| Crystal | Space group | System | Functional | Remark | Result | measured |
|---|---|---|---|---|---|---|
| HgZnS2 | P63mc | - | GGA-PBEsol | - | hole mass (harmonic mean over directions) 0.162 m_e; shear modulus (Hill average) 22.70 GPa; Young's modulus (Hill average) 61.18 GPa; elastic constant C11 92.44 GPa; elastic constant C12 51.16 GPa | - |
| lithium strontium orthosilicate | P3121 | +1.12% shear strain between [11-20] and [1-100] | HSE06@PBE | - | calculated band gap 6.48 eV | - |
| HfSnSe2Te2 | - | 2D sheet | rev-vdW-DF2 | - | density of states within about 0.2 eV of the Fermi level 0.289 states/eV per atom | - |
| Pb2CoN2 | I4/mmm | - | MACE-MPA-0 (machine-learned potential) | not the ground state | lowest optical phonon at the zone centre (negative if imaginary) -99.29 cm⁻¹ | - |
| Al3NAs2 | Imm2 | - | GGA-PBEsol | - | volume 17.8 Å³ per atom | - |
| RuNi | R-3m | -1.6% biaxial strain in the (0001) plane | GGA-PBE | - | density of states within about 0.2 eV of the Fermi level 1.356 states/eV per atom; mean Fermi velocity 3.558 10⁵ m/s; energy relative to the unstrained cell 12.19 meV/atom; mean in-plane stress, positive in tension -9.781 GPa | - |
| In3AlP4 | I212121 | - | PET-OMat-S (machine-learned potential) | - | formation energy -0.33 eV per atom | - |
| TaNbV2O10 | Pm | - | AM05 | doubtful | mean electron effective mass 1.41 electron masses | - |
| La2MnFeSi2 | P-4m2 | - | SevenNet-l3i5 (machine-learned potential) | without LO-TO splitting | highest zone-center phonon frequency 361 cm⁻¹ | - |
| BaSrRu2O6 | P4/mmm | - | MACE-MPA-0 (machine-learned potential) | - | lowest optical phonon at the zone centre (negative if imaginary) 71.68 cm⁻¹ | - |
| Ba2HgB2O6 | R-3m | - | GGA-PBE | - | volume 14.6 Å³ per atom | - |
| WMoSi4 | Cmmm | +3% biaxial strain in the (100) plane | GGA-PBEsol | without LO-TO splitting | highest zone-center phonon frequency 408 cm⁻¹ | - |
| GeVCSn | P3m1 | - | GGA-PBEsol | doubtful | spin polarisation near the Fermi level -8.33 % | - |
| CaFeH3 | Pm-3m | - | GGA-PBE | - | net magnetic moment 0.21 μB per atom | - |
| Fe8CuNi3 | P-3m1 | - | AM05 | - | calculated band gap 0.00 eV | - |
| W3S4Se2 | - | 2D sheet, +2.4% biaxial strain in its plane | DFT-LDA | doubtful | ionization potential 5.40 eV | - |
| GaAl2 | P-3m1 | +3% uniaxial strain along [0001] | GGA-PBE | - | density of states within about 0.2 eV of the Fermi level 0.385 states/eV per atom; mean Fermi velocity 14.29 10⁵ m/s; energy relative to the unstrained cell 5.847 meV/atom; uniaxial stress, positive in tension 3.266 GPa | - |
| AuSn8Sb | C222 | +1.5% biaxial strain in the (100) plane | GGA-PBE | - | volume 28.7 Å³ per atom | - |
| GeSi3 | P-4m2 | +2% biaxial strain in the (100) plane, other dimensions held | GGA-PBE | - | energy relative to the unstrained cell 10.43 meV/atom; mean in-plane stress, positive in tension 3.776 GPa | - |
| InGaSe2 | I222 | +2% biaxial strain in the (001) plane, other dimensions held | GGA-PBE | - | calculated smallest direct gap 0.224 eV | - |
| Hf4Ti3N7 | R-3m | +1.5% uniaxial strain along [0001] | GGA-PBEsol | - | density of states within about 0.4 eV of the Fermi level 0.348 states/eV per atom; energy relative to the unstrained cell 2.714 meV/atom; uniaxial stress, positive in tension 5.390 GPa | - |
| Cu2Ni3SbO8 | R-3m | - | GGA-PBEsol | - | net magnetic moment 0.21 μB per atom | - |
| wurtzite beryllium sulphide | - | - | GGA-PBEsol | - | volume 14.2 Å³ per atom | - |
| Cs2LiLuCl6 | R-3m | - | DFT-LDA | - | volume 25.9 Å³ per atom | - |
| hexagonal close-packed tantalum metal | - | - | SevenNet-l3i5 (machine-learned potential) | - | lowest optical phonon at the zone centre (negative if imaginary) 49.93 cm⁻¹ | - |
| Li2SeO4 | Cmcm | on the lattice of Li2SO4 | GGA-PBEsol | - | mean distance to the nearest neighbour 1.723 Å; mean distance from the Se site to its 4 nearest neighbours 1.655 Å | - |
| WMoS4 | - | 2D sheet, +2% uniaxial strain in its plane, at right angles to a shortest lattice vector, other dimensions held | HSE06@PBE | - | calculated band gap 2.02 eV | - |
| InGaAl2Se6 | R3 | - | GGA-PBE | - | volume 22.8 Å³ per atom | - |
| CdB2ZrO6 | R-3 | - | GGA-PBE | - | mean electron effective mass 0.66 electron masses | - |
| silver(I) telluride | Cmce | - | GGA-PBEsol | - | volume 22.7 Å³ per atom | Ag2Te (P21/c): volume 22.61 Å³/atom (diffraction) |
| RuCoNi2Al5 | Pmm2 | - | GGA-PBEsol | - | density of states within about 0.2 eV of the Fermi level 0.769 states/eV per atom; spin polarisation near the Fermi level -15.32 %; largest spin moment on one atom 0.982 μB | - |
| In2Ga3N5 | R3m | - | GGA-PBEsol | - | lowest optical phonon at the zone centre (negative if imaginary) 58.45 cm⁻¹ | - |